Formula  Symmetry  Case  Method  Remark  Result  experimental value
cubic potassium tantalate  -  temperature: 300, grain: 20  r2SCAN  -  largest eigenvalue of κ_lat (r2SCAN, phonon BTE, T = 300 K) 9.92 W/m·K; directionally averaged lattice thermal conductivity κl at 300 K for a monoisotopic composition (Peierls–Boltzmann equation, r2SCAN) 9.97 W/m·K; 4-phonon to total scattering rate ratio for heat-carrying modes (phonon BTE, r2SCAN, 300 K) 26.0 %; MFP below which phonons contribute 50% of κ_lat at 300 K (r²SCAN, BTE) 6.0 nm; κ_lat along the a axis at 300 K from the phonon Boltzmann equation in r2SCAN 9.92 W/m·K; b-axis lattice thermal conductivity at 300 K from the Boltzmann transport equation with r2SCAN 9.92 W/m·K  thermal conductivity 13.4 W/(m K) (300 K, 3-omega)
ZnBeO2  I-42d  temperature: 300  r2SCAN  -  largest eigenvalue of κ_lat (r2SCAN, phonon BTE, T = 300 K) 28.23 W/m·K; directionally averaged lattice thermal conductivity κl at 300 K for a monoisotopic composition (Peierls–Boltzmann equation, r2SCAN) 28.20 W/m·K; 4-phonon to total scattering rate ratio for heat-carrying modes (phonon BTE, r2SCAN, 300 K) 4.2 %; MFP below which phonons contribute 50% of κ_lat at 300 K (r²SCAN, BTE) 156.0 nm; κ_lat along the a axis at 300 K from the phonon Boltzmann equation in r2SCAN 28.23 W/m·K; b-axis lattice thermal conductivity at 300 K from the Boltzmann transport equation with r2SCAN 28.23 W/m·K  -
TaAg3Te4  #215  temperature: 300  r²SCAN+rVV10  -  largest eigenvalue of κ_lat (r2SCAN, phonon BTE, T = 300 K) 2.20 W/m·K; directionally averaged lattice thermal conductivity κl at 300 K for a monoisotopic composition (Peierls–Boltzmann equation, r2SCAN) 2.21 W/m·K; 4-phonon to total scattering rate ratio for heat-carrying modes (phonon BTE, r2SCAN, 300 K) 34.1 %; MFP below which phonons contribute 50% of κ_lat at 300 K (r²SCAN, BTE) 83.7 nm; κ_lat along the a axis at 300 K from the phonon Boltzmann equation in r2SCAN 2.20 W/m·K; b-axis lattice thermal conductivity at 300 K from the Boltzmann transport equation with r2SCAN 2.20 W/m·K  -
ZnSiCO  #160  temperature: 300, grain: 20  r2SCAN  -  largest eigenvalue of κ_lat (r2SCAN, phonon BTE, T = 300 K) 36.23 W/m·K; directionally averaged lattice thermal conductivity κl at 300 K for a monoisotopic composition (Peierls–Boltzmann equation, r2SCAN) 37.61 W/m·K; 4-phonon to total scattering rate ratio for heat-carrying modes (phonon BTE, r2SCAN, 300 K) 6.5 %; MFP below which phonons contribute 50% of κ_lat at 300 K (r²SCAN, BTE) 96.6 nm; κ_lat along the a axis at 300 K from the phonon Boltzmann equation in r2SCAN 36.23 W/m·K; b-axis lattice thermal conductivity at 300 K from the Boltzmann transport equation with r2SCAN 36.23 W/m·K  -
MgAs2O6  P-31m  temperature: 300  r2SCAN  -  largest eigenvalue of κ_lat (r2SCAN, phonon BTE, T = 300 K) 24.91 W/m·K; directionally averaged lattice thermal conductivity κl at 300 K for a monoisotopic composition (Peierls–Boltzmann equation, r2SCAN) 19.91 W/m·K; 4-phonon to total scattering rate ratio for heat-carrying modes (phonon BTE, r2SCAN, 300 K) 3.8 %; MFP below which phonons contribute 50% of κ_lat at 300 K (r²SCAN, BTE) 45.0 nm; κ_lat along the a axis at 300 K from the phonon Boltzmann equation in r2SCAN 24.91 W/m·K; b-axis lattice thermal conductivity at 300 K from the Boltzmann transport equation with r2SCAN 24.91 W/m·K  -
w-boron arsenide  -  temperature: 300  r2SCAN  -  largest eigenvalue of κ_lat (r2SCAN, phonon BTE, T = 300 K) 1169.46 W/m·K; directionally averaged lattice thermal conductivity κl at 300 K for a monoisotopic composition (Peierls–Boltzmann equation, r2SCAN) 1240.25 W/m·K; 4-phonon to total scattering rate ratio for heat-carrying modes (phonon BTE, r2SCAN, 300 K) 24.5 %; MFP below which phonons contribute 50% of κ_lat at 300 K (r²SCAN, BTE) 1049.3 nm; κ_lat along the a axis at 300 K from the phonon Boltzmann equation in r2SCAN 1169.46 W/m·K; b-axis lattice thermal conductivity at 300 K from the Boltzmann transport equation with r2SCAN 1169.46 W/m·K  BAs (cubic, F-43m): thermal conductivity 1300 W/(m K)
CoNaGe2O6  #8  temperature: 300  r2SCAN  -  largest eigenvalue of κ_lat (r2SCAN, phonon BTE, T = 300 K) 17.23 W/m·K; directionally averaged lattice thermal conductivity κl at 300 K for a monoisotopic composition (Peierls–Boltzmann equation, r2SCAN) 11.51 W/m·K; 4-phonon to total scattering rate ratio for heat-carrying modes (phonon BTE, r2SCAN, 300 K) 12.4 %; MFP below which phonons contribute 50% of κ_lat at 300 K (r²SCAN, BTE) 23.2 nm; κ_lat along the a axis at 300 K from the phonon Boltzmann equation in r2SCAN 17.22 W/m·K; b-axis lattice thermal conductivity at 300 K from the Boltzmann transport equation with r2SCAN 15.41 W/m·K  -
ScAlSe3  R3m  temperature: 300  r²SCAN+rVV10  -  largest eigenvalue of κ_lat (r2SCAN, phonon BTE, T = 300 K) 17.08 W/m·K; directionally averaged lattice thermal conductivity κl at 300 K for a monoisotopic composition (Peierls–Boltzmann equation, r2SCAN) 12.80 W/m·K; 4-phonon to total scattering rate ratio for heat-carrying modes (phonon BTE, r2SCAN, 300 K) 6.0 %; MFP below which phonons contribute 50% of κ_lat at 300 K (r²SCAN, BTE) 64.0 nm; κ_lat along the a axis at 300 K from the phonon Boltzmann equation in r2SCAN 17.08 W/m·K; b-axis lattice thermal conductivity at 300 K from the Boltzmann transport equation with r2SCAN 17.08 W/m·K  -
RaSrCu4O8  Cmmm  temperature: 300  r2SCAN  -  largest eigenvalue of κ_lat (r2SCAN, phonon BTE, T = 300 K) 26.43 W/m·K; directionally averaged lattice thermal conductivity κl at 300 K for a monoisotopic composition (Peierls–Boltzmann equation, r2SCAN) 10.93 W/m·K; 4-phonon to total scattering rate ratio for heat-carrying modes (phonon BTE, r2SCAN, 300 K) 10.7 %; MFP below which phonons contribute 50% of κ_lat at 300 K (r²SCAN, BTE) 14.4 nm; κ_lat along the a axis at 300 K from the phonon Boltzmann equation in r2SCAN 26.43 W/m·K; b-axis lattice thermal conductivity at 300 K from the Boltzmann transport equation with r2SCAN 3.35 W/m·K  -
Ga3Fe2N5  #36  temperature: 300  r2SCAN  without scattering by spins  largest eigenvalue of κ_lat (r2SCAN, phonon BTE, T = 300 K) 98.79 W/m·K; directionally averaged lattice thermal conductivity κl at 300 K for a monoisotopic composition (Peierls–Boltzmann equation, r2SCAN) 92.04 W/m·K; κ_lat along the a axis at 300 K from the phonon Boltzmann equation in r2SCAN 98.35 W/m·K; b-axis lattice thermal conductivity at 300 K from the Boltzmann transport equation with r2SCAN 57.20 W/m·K; lattice thermal conductivity κL in the c direction at 300 K from the phonon BTE with the r2SCAN functional 98.79 W/m·K  -
half-Heusler SnIrTa  -  temperature: 300  r²SCAN+rVV10  -  largest eigenvalue of κ_lat (r2SCAN, phonon BTE, T = 300 K) 22.89 W/m·K; directionally averaged lattice thermal conductivity κl at 300 K for a monoisotopic composition (Peierls–Boltzmann equation, r2SCAN) 23.34 W/m·K; 4-phonon to total scattering rate ratio for heat-carrying modes (phonon BTE, r2SCAN, 300 K) 4.0 %; MFP below which phonons contribute 50% of κ_lat at 300 K (r²SCAN, BTE) 67.9 nm; κ_lat along the a axis at 300 K from the phonon Boltzmann equation in r2SCAN 22.89 W/m·K; b-axis lattice thermal conductivity at 300 K from the Boltzmann transport equation with r2SCAN 22.89 W/m·K  -
MoLa2O6  #142  -  r2SCAN  -  largest eigenvalue of κ_lat (r2SCAN, phonon BTE, T = 300 K) 3.46 W/m·K  -
zinc tin nitride  #26  temperature: 300, grain: 20  r2SCAN  -  largest eigenvalue of κ_lat (r2SCAN, phonon BTE, T = 300 K) 61.77 W/m·K; directionally averaged lattice thermal conductivity κl at 300 K for a monoisotopic composition (Peierls–Boltzmann equation, r2SCAN) 63.15 W/m·K; 4-phonon to total scattering rate ratio for heat-carrying modes (phonon BTE, r2SCAN, 300 K) 6.0 %; MFP below which phonons contribute 50% of κ_lat at 300 K (r²SCAN, BTE) 222.9 nm; κ_lat along the a axis at 300 K from the phonon Boltzmann equation in r2SCAN 61.77 W/m·K; b-axis lattice thermal conductivity at 300 K from the Boltzmann transport equation with r2SCAN 47.32 W/m·K  -
ScAlF6  R-3  temperature: 300, grain: 20  r2SCAN  -  largest eigenvalue of κ_lat (r2SCAN, phonon BTE, T = 300 K) 6.70 W/m·K; directionally averaged lattice thermal conductivity κl at 300 K for a monoisotopic composition (Peierls–Boltzmann equation, r2SCAN) 5.54 W/m·K; 4-phonon to total scattering rate ratio for heat-carrying modes (phonon BTE, r2SCAN, 300 K) 17.2 %; MFP below which phonons contribute 50% of κ_lat at 300 K (r²SCAN, BTE) 5.6 nm; κ_lat along the a axis at 300 K from the phonon Boltzmann equation in r2SCAN 4.96 W/m·K; b-axis lattice thermal conductivity at 300 K from the Boltzmann transport equation with r2SCAN 4.96 W/m·K  -
Mg2AlO5B  #55  temperature: 300  r2SCAN  -  largest eigenvalue of κ_lat (r2SCAN, phonon BTE, T = 300 K) 29.05 W/m·K; directionally averaged lattice thermal conductivity κl at 300 K for a monoisotopic composition (Peierls–Boltzmann equation, r2SCAN) 19.66 W/m·K; 4-phonon to total scattering rate ratio for heat-carrying modes (phonon BTE, r2SCAN, 300 K) 5.0 %; MFP below which phonons contribute 50% of κ_lat at 300 K (r²SCAN, BTE) 31.4 nm; κ_lat along the a axis at 300 K from the phonon Boltzmann equation in r2SCAN 16.23 W/m·K; b-axis lattice thermal conductivity at 300 K from the Boltzmann transport equation with r2SCAN 12.14 W/m·K  -
PtTiSi  #216  temperature: 300  r²SCAN+rVV10  -  largest eigenvalue of κ_lat (r2SCAN, phonon BTE, T = 300 K) 30.37 W/m·K; directionally averaged lattice thermal conductivity κl at 300 K for a monoisotopic composition (Peierls–Boltzmann equation, r2SCAN) 31.79 W/m·K; 4ph share of heat-carrying phonon scattering at T = 300 K in vdW-corrected r2SCAN 3.0 %; MFP below which phonons contribute 50% of κ_lat at 300 K (r²SCAN, BTE) 110.9 nm; κ_lat along the a axis at 300 K from the phonon Boltzmann equation in r2SCAN 30.37 W/m·K; b-axis lattice thermal conductivity at 300 K from the Boltzmann transport equation with r2SCAN 30.37 W/m·K  -
BeGeN2  #115  temperature: 300  r²SCAN+rVV10  -  largest eigenvalue of κ_lat (r2SCAN, phonon BTE, T = 300 K) 147.88 W/m·K; directionally averaged lattice thermal conductivity κl at 300 K for a monoisotopic composition (Peierls–Boltzmann equation, r2SCAN) 171.00 W/m·K; 4-phonon to total scattering rate ratio for heat-carrying modes (phonon BTE, r2SCAN, 300 K) 2.0 %; MFP below which phonons contribute 50% of κ_lat at 300 K (r²SCAN, BTE) 150.6 nm; κ_lat along the a axis at 300 K from the phonon Boltzmann equation in r2SCAN 147.88 W/m·K; b-axis lattice thermal conductivity at 300 K from the Boltzmann transport equation with r2SCAN 147.88 W/m·K  -
AlScBr4Cl2  #5  temperature: 300  r²SCAN+rVV10  -  largest eigenvalue of κ_lat (r2SCAN, phonon BTE, T = 300 K) 3.08 W/m·K; directionally averaged lattice thermal conductivity κl at 300 K for a monoisotopic composition (Peierls–Boltzmann equation, r2SCAN) 2.08 W/m·K; 4-phonon to total scattering rate ratio for heat-carrying modes (phonon BTE, r2SCAN, 300 K) 10.8 %; MFP below which phonons contribute 50% of κ_lat at 300 K (r²SCAN, BTE) 25.0 nm; κ_lat along the a axis at 300 K from the phonon Boltzmann equation in r2SCAN 3.08 W/m·K; b-axis lattice thermal conductivity at 300 K from the Boltzmann transport equation with r2SCAN 2.51 W/m·K  -
SbTe2  #14  temperature: 300  r²SCAN+rVV10  -  largest eigenvalue of κ_lat (r2SCAN, phonon BTE, T = 300 K) 2.04 W/m·K; directionally averaged lattice thermal conductivity κl at 300 K for a monoisotopic composition (Peierls–Boltzmann equation, r2SCAN) 1.01 W/m·K; 4-phonon to total scattering rate ratio for heat-carrying modes (phonon BTE, r2SCAN, 300 K) 10.1 %; MFP below which phonons contribute 50% of κ_lat at 300 K (r²SCAN, BTE) 13.0 nm; κ_lat along the a axis at 300 K from the phonon Boltzmann equation in r2SCAN 0.69 W/m·K; b-axis lattice thermal conductivity at 300 K from the Boltzmann transport equation with r2SCAN 2.04 W/m·K  -
ErWB4  Pbam  temperature: 300  r2SCAN  -  largest eigenvalue of κ_lat (r2SCAN, phonon BTE, T = 300 K) 41.47 W/m·K; directionally averaged lattice thermal conductivity κl at 300 K for a monoisotopic composition (Peierls–Boltzmann equation, r2SCAN) 39.65 W/m·K; 4-phonon to total scattering rate ratio for heat-carrying modes (phonon BTE, r2SCAN, 300 K) 2.5 %; MFP below which phonons contribute 50% of κ_lat at 300 K (r²SCAN, BTE) 252.7 nm; κ_lat along the a axis at 300 K from the phonon Boltzmann equation in r2SCAN 35.44 W/m·K; b-axis lattice thermal conductivity at 300 K from the Boltzmann transport equation with r2SCAN 31.10 W/m·K  -
lanthanum arsenate  #141  temperature: 300  r2SCAN  -  largest eigenvalue of κ_lat (r2SCAN, phonon BTE, T = 300 K) 11.71 W/m·K; directionally averaged lattice thermal conductivity κl at 300 K for a monoisotopic composition (Peierls–Boltzmann equation, r2SCAN) 9.22 W/m·K; 4-phonon to total scattering rate ratio for heat-carrying modes (phonon BTE, r2SCAN, 300 K) 6.3 %; MFP below which phonons contribute 50% of κ_lat at 300 K (r²SCAN, BTE) 33.5 nm; κ_lat along the a axis at 300 K from the phonon Boltzmann equation in r2SCAN 7.95 W/m·K; b-axis lattice thermal conductivity at 300 K from the Boltzmann transport equation with r2SCAN 7.95 W/m·K  -
SnGa2ZnP4  #121  -  r²SCAN+rVV10  -  largest eigenvalue of κ_lat (r2SCAN, phonon BTE, T = 300 K) 53.31 W/m·K  -
Sn2GeO6  #136  temperature: 300  r2SCAN  -  largest eigenvalue of κ_lat (r2SCAN, phonon BTE, T = 300 K) 32.08 W/m·K; directionally averaged lattice thermal conductivity κl at 300 K for a monoisotopic composition (Peierls–Boltzmann equation, r2SCAN) 29.87 W/m·K; 4-phonon to total scattering rate ratio for heat-carrying modes (phonon BTE, r2SCAN, 300 K) 3.0 %; MFP below which phonons contribute 50% of κ_lat at 300 K (r²SCAN, BTE) 79.8 nm; κ_lat along the a axis at 300 K from the phonon Boltzmann equation in r2SCAN 26.87 W/m·K; b-axis lattice thermal conductivity at 300 K from the Boltzmann transport equation with r2SCAN 26.87 W/m·K  -
GaRbSi7P2  #14  -  r2SCAN  -  largest eigenvalue of κ_lat (r2SCAN, phonon BTE, T = 300 K) 8.64 W/m·K  -
Be2ZnTe3  #44  temperature: 300  r2SCAN  -  largest eigenvalue of κ_lat (r2SCAN, phonon BTE, T = 300 K) 24.04 W/m·K; directionally averaged lattice thermal conductivity κl at 300 K for a monoisotopic composition (Peierls–Boltzmann equation, r2SCAN) 22.74 W/m·K; 4-phonon to total scattering rate ratio for heat-carrying modes (phonon BTE, r2SCAN, 300 K) 8.0 %; MFP below which phonons contribute 50% of κ_lat at 300 K (r²SCAN, BTE) 148.2 nm; κ_lat along the a axis at 300 K from the phonon Boltzmann equation in r2SCAN 18.24 W/m·K; b-axis lattice thermal conductivity at 300 K from the Boltzmann transport equation with r2SCAN 24.04 W/m·K  -
BeZn2GeP2Se2  P-4m2  temperature: 300  r2SCAN  -  largest eigenvalue of κ_lat (r2SCAN, phonon BTE, T = 300 K) 32.03 W/m·K; directionally averaged lattice thermal conductivity κl at 300 K for a monoisotopic composition (Peierls–Boltzmann equation, r2SCAN) 30.63 W/m·K; 4-phonon to total scattering rate ratio for heat-carrying modes (phonon BTE, r2SCAN, 300 K) 8.3 %; MFP below which phonons contribute 50% of κ_lat at 300 K (r²SCAN, BTE) 237.5 nm; κ_lat along the a axis at 300 K from the phonon Boltzmann equation in r2SCAN 32.03 W/m·K; b-axis lattice thermal conductivity at 300 K from the Boltzmann transport equation with r2SCAN 32.03 W/m·K  -
InPtTiLi  #216  temperature: 300  r2SCAN  -  largest eigenvalue of κ_lat (r2SCAN, phonon BTE, T = 300 K) 7.58 W/m·K; directionally averaged lattice thermal conductivity κl at 300 K for a monoisotopic composition (Peierls–Boltzmann equation, r2SCAN) 7.65 W/m·K; 4-phonon to total scattering rate ratio for heat-carrying modes (phonon BTE, r2SCAN, 300 K) 7.5 %; MFP below which phonons contribute 50% of κ_lat at 300 K (r²SCAN, BTE) 64.8 nm; κ_lat along the a axis at 300 K from the phonon Boltzmann equation in r2SCAN 7.58 W/m·K; b-axis lattice thermal conductivity at 300 K from the Boltzmann transport equation with r2SCAN 7.58 W/m·K  -
stannite-type CdCu2SiTe4  -  -  r²SCAN+rVV10  -  largest eigenvalue of κ_lat (r2SCAN, phonon BTE, T = 300 K) 5.43 W/m·K  -
sodium fluoride  #194  temperature: 300  r2SCAN  -  largest eigenvalue of κ_lat (r2SCAN, phonon BTE, T = 300 K) 9.12 W/m·K; directionally averaged lattice thermal conductivity κl at 300 K for a monoisotopic composition (Peierls–Boltzmann equation, r2SCAN) 8.81 W/m·K; 4-phonon to total scattering rate ratio for heat-carrying modes (phonon BTE, r2SCAN, 300 K) 23.7 %; MFP below which phonons contribute 50% of κ_lat at 300 K (r²SCAN, BTE) 9.9 nm; κ_lat along the a axis at 300 K from the phonon Boltzmann equation in r2SCAN 9.12 W/m·K; b-axis lattice thermal conductivity at 300 K from the Boltzmann transport equation with r2SCAN 9.12 W/m·K  NaF (Fm-3m): thermal conductivity 21.1 W/(m K) (single crystal, 298 K)
Y2VO4(PO4)  I-4m2  temperature: 300  r2SCAN  -  largest eigenvalue of κ_lat (r2SCAN, phonon BTE, T = 300 K) 11.36 W/m·K; directionally averaged lattice thermal conductivity κl at 300 K for a monoisotopic composition (Peierls–Boltzmann equation, r2SCAN) 9.07 W/m·K; 4-phonon to total scattering rate ratio for heat-carrying modes (phonon BTE, r2SCAN, 300 K) 6.6 %; MFP below which phonons contribute 50% of κ_lat at 300 K (r²SCAN, BTE) 30.7 nm; κ_lat along the a axis at 300 K from the phonon Boltzmann equation in r2SCAN 7.91 W/m·K; b-axis lattice thermal conductivity at 300 K from the Boltzmann transport equation with r2SCAN 7.91 W/m·K  -
Cd2CaSb2  #164  temperature: 300  r²SCAN+rVV10  -  largest eigenvalue of κ_lat (r2SCAN, phonon BTE, T = 300 K) 2.39 W/m·K; directionally averaged lattice thermal conductivity κl at 300 K for a monoisotopic composition (Peierls–Boltzmann equation, r2SCAN) 2.21 W/m·K; 4-phonon to total scattering rate ratio for heat-carrying modes (phonon BTE, r2SCAN, 300 K) 15.4 %; MFP below which phonons contribute 50% of κ_lat at 300 K (r²SCAN, BTE) 40.0 nm; κ_lat along the a axis at 300 K from the phonon Boltzmann equation in r2SCAN 2.39 W/m·K; b-axis lattice thermal conductivity at 300 K from the Boltzmann transport equation with r2SCAN 2.39 W/m·K  thermal conductivity 1.06 W/(m K) (295 K, less the electrons' part, measured total less a negligible Wiedemann-Franz part)
Al2CdSiP4  #121  temperature: 300  r²SCAN+rVV10  -  largest eigenvalue of κ_lat (r2SCAN, phonon BTE, T = 300 K) 23.78 W/m·K; directionally averaged lattice thermal conductivity κl at 300 K for a monoisotopic composition (Peierls–Boltzmann equation, r2SCAN) 23.61 W/m·K; 4-phonon to total scattering rate ratio for heat-carrying modes (phonon BTE, r2SCAN, 300 K) 7.7 %; MFP below which phonons contribute 50% of κ_lat at 300 K (r²SCAN, BTE) 384.2 nm; κ_lat along the a axis at 300 K from the phonon Boltzmann equation in r2SCAN 23.78 W/m·K; b-axis lattice thermal conductivity at 300 K from the Boltzmann transport equation with r2SCAN 23.78 W/m·K  -